1. Ba2Pb4HfO8 (space group I4/mmm), at 9 GPa: LDA computed E_gap 0.9 eV
2. IrSbTe (space group P213), +2% biaxial strain in the (111) plane, other dimensions held: HSE06 computed E_gap 1.2 eV
3. Nb6Sn2As (space group P-62m), on the lattice of Hf6Sn2As: r²SCAN computed E_gap 0.0 eV
4. Ga2Al2NAs3 (space group P-4m2), +2.25% biaxial strain in the (001) plane: N12-SX computed E_gap 1.5 eV
5. ordered ZrV2MoSi1.5Ge0.5 (space group C2), on the lattice of Zr2Ta4Mo2Si3Ge: N12 computed E_gap 0.0 eV
6. cerium oxytelluride (space group I4/mmm): PBEsol+SOC computed E_gap 0.0 eV; vs expt.: band gap 2.1 eV (powder, diffuse reflectance)
7. Bi2GeO5 (space group Cmc21), -1.5% biaxial strain in the (001) plane: LDA computed E_gap 2.2 eV; vs expt.: Bi2GeO5 (orthorhombic, Cmc21): optical gap 3.35 eV (powder, nanostructure, from absorption edge near 370 nm, nanosheet microflowers, UV-vis diffuse reflectance)
8. Ti2AuAl (space group I4/mmm): GW (G₀W₀@PBE) computed E_gap 0.0 eV
9. IrPtNi2Al4 (space group I4mm), +3% uniaxial strain along [110]: AM05 computed E_gap 0.0 eV
10. Hf2Ni2Au (space group P4/mbm), -1% biaxial strain in the (100) plane: HSE06 computed E_gap 0.0 eV
11. CoNiCuAl2 (space group P3m1): HSE06 computed E_gap 0.0 eV
12. Ta2Te3 (space group C2/m), -0.5% biaxial strain in the (001) plane: r²SCAN+D3(BJ) computed E_gap 0.0 eV
13. potassium tetrachloroplumbate(II) (space group C2/m): HSE06 computed E_gap 4.4 eV
14. indium oxybromide (space group Pmmn), on the lattice of TlOBr: GW (G₀W₀@PBEsol) computed E_gap 3.3 eV
15. Ag3AuHg2O8 (space group P-1), +2% uniaxial strain along [100], other dimensions held: GGA-PBEsol computed E_gap 0.7 eV
16. monoclinic Nb6C5 (space group C2/m): HSE06 computed E_gap 0.0 eV; vs expt.: Nb6C5 (phase not stated): band gap 0 eV (a metal, no gap)